Simulation summary

Ni<sub>2</sub>GeSi (Pmc2<sub>1</sub>, No. 26), +3% strain applied along the [100] axis by MACE-MPA-0 (machine-learned potential) => volume 12.9 Å³ per atom
ReSSe (P-6m2, No. 187) by PBE+D3(BJ) => formation energy -0.25 eV per atom
Na2CoGaO4 (P-3m1), at 10 GPa by LDA => volume 8.9 Å³ per atom
cubic barium titanate by LDA => calculated band gap 1.78 eV [expt.: band gap = 3.41 eV (thermal gap from high-temperature equilibrium conductivity (above 600 C), conductivity minimum vs PO2)]
HZO (HfZrO<sub>4</sub>) (Cmmm, No. 65), biaxially strained by -1.5% in the (001) plane by PBE => energy relative to the unstrained cell 6.453 meV/atom, mean in-plane stress, positive in tension -5.269 GPa
Cd<sub>3</sub>In (Pm-3m, No. 221), lattice parameters set to Ag<sub>3</sub>In values by PBE => bulk modulus 127 GPa
GeSi9 (Cm), -1% uniaxial strain along [010] by LAK => calculated smallest direct gap 1.450 eV
SiGe<sub>3</sub>N<sub>4</sub>O<sub>2</sub> (P1, No. 1) by MACE-MPA-0+D3(BJ) (machine-learned potential) => formation energy -0.97 eV per atom
NbHfPb2O6 (No. 160) by SevenNet-l3i5 (machine-learned potential) => shear modulus (Hill average) 51.45 GPa, Young's modulus (Hill average) 136.5 GPa, energy relative to the P4/mmm structure 6.43 meV/atom
Hf<sub>2</sub>TiGeO<sub>8</sub> (P2, No. 3), -0.75% strain applied along the [001] axis by PBEsol (remark: doubtful) => mean electron effective mass 1.12 electron masses
LaIr<sub>3</sub>GeSi (P6/mmm, No. 191), biaxially strained by -1.5% in the (0001) plane by PET-OMat-S (machine-learned potential) => volume 17.2 Å³ per atom
CdZnS<sub>2</sub> (P3m1, No. 156), +2% (0001) biaxial strain, out-of-plane dimension fixed by HSE06@PBE => calculated band gap 2.36 eV
Cd<sub>3</sub>MgZnSeTe<sub>4</sub> (C222, No. 21) by rSCAN => mean electron effective mass 0.12 electron masses
CuGaSTe (R3m, No. 160), +2% strain along [0001], no Poisson relaxation by PET-MAD-S 1.6 (machine-learned potential) => lowest optical phonon at the zone centre (negative if imaginary) 55.69 cm⁻¹
Ga<sub>4</sub>SeS<sub>5</sub>, atomically thin sheet, lattice parameters set to Sc<sub>4</sub>SeS<sub>5</sub> values by PBEsol0 => calculated smallest direct gap 3.784 eV
Mg<sub>2</sub>ZnO<sub>3</sub> (P-3m1, No. 164), -1.2% strain applied along the [0001] axis by RPBE+D4 => volume 9.6 Å³ per atom
Ni<sub>4</sub>GeSi<sub>3</sub> (P2<sub>1</sub>, No. 4) by PBE => density 6.790 g/cm³, mean distance to the nearest neighbour 2.384 Å, lattice constant a 6.447 Å, lattice constant b 4.559 Å, lattice constant c 6.517 Å, β of the conventional cell 90.38 °
CaMg<sub>2</sub>Bi<sub>2</sub> (P-3m1, No. 164) by PBEsol => hole mass (harmonic mean over directions) 0.094 m_e [expt.: hole mass = 0.46 m_e (single crystal, density-of-states mass from room-temperature Seebeck and Hall data)]
BiGaSe<sub>2</sub>Te (R3m, No. 160) by MACE-MPA-0 (machine-learned potential) (remark: doubtful: it includes the strain energy of another functional's geometry) => formation energy -0.31 eV per atom
vanadium disilicide (VSi<sub>2</sub>) (I4/mmm, No. 139) by PBEsol => density 4.743 g/cm³, mean distance to the nearest neighbour 2.542 Å, lattice constant a 3.110 Å, lattice constant c 7.753 Å, mean distance from the V site to its 10 nearest neighbours 2.554 Å [expt.: VSi2 (P6222): density = 4.6 g/cm³ (300 K)]
La2Hg (P63/mmc), on the lattice of La2In by LDA => density of states within about 0.2 eV of the Fermi level 1.456 states/eV per atom
In<sub>2</sub>GaSb<sub>3</sub> (I-4m2, No. 119) by PBEsol => volume 32.6 Å³ per atom
Ba2TiSnO6 (P4/mmm), +2% biaxial strain in the (110) plane by r2SCAN (remark: doubtful) => hole mass (harmonic mean over directions) 1.206 m_e
Sc<sub>2</sub>AlN<sub>3</sub> (Immm, No. 71) by PBEsol => lowest optical phonon at the zone centre (negative if imaginary) 125.1 cm⁻¹